DFT results

Ca₄Si₂SeS₇ (Pm) | r2SCAN meta-GGA | volume: 23.2 Å³ per atom
FeMoV₂ (F4̄3m) | r2SCAN meta-GGA (remark: doubtful) | volume: 13.5 Å³ per atom
rock-salt titanium(III) nitride, +1% (111) biaxial strain | GFN1-xTB (tight binding) | volume: 9.3 Å³ per atom [measured: unstrained TiN (Fm-3m): volume 9.51 Å³/atom (diffraction)]
Ag₂HgSiS₄ (I4̄2m) | DFT (PBEsol) | volume: 21.7 Å³ per atom
Sn3Si2 (R3m) | HISS | volume: 28.1 Å³ per atom
Ge3Si (P-4m2), at 6 GPa | DFT (PBEsol) | volume: 20.7 Å³ per atom
Cd₂OS (Cm) | DFT (PBEsol) | volume: 19.8 Å³ per atom
HgLi₄N₂ (R3̄m) | DFT-LDA | volume: 10.5 Å³ per atom
Nb₂Hf₂CN₃ (P4mm) | PET-OMAD-S (machine-learned potential) | volume: 11.1 Å³ per atom
AlCuSSe (Cc) | DFT-LDA | volume: 19.5 Å³ per atom
La₃Sr₂BaN₃O₃ (Cm) | vdW-DF2 | volume: 20.1 Å³ per atom
Rh₃BaGe₂ (P6/mmm) | SevenNet-0 (machine-learned potential) | volume: 18.8 Å³ per atom
ZrSe₂ (zirconium(IV) selenide) (Pnma) | DFT (PBEsol) | volume: 20.1 Å³ per atom
Be₄SeTe₃ (P4̄m2), at 4 GPa | DFT-LDA | volume: 19.1 Å³ per atom
InV₂ (I4/mmm), uniaxial [001] strain of -1.5% | r2SCAN meta-GGA | volume: 15.8 Å³ per atom
MgCd4O5 (I-4) | DFT (PBEsol) | volume: 15.1 Å³ per atom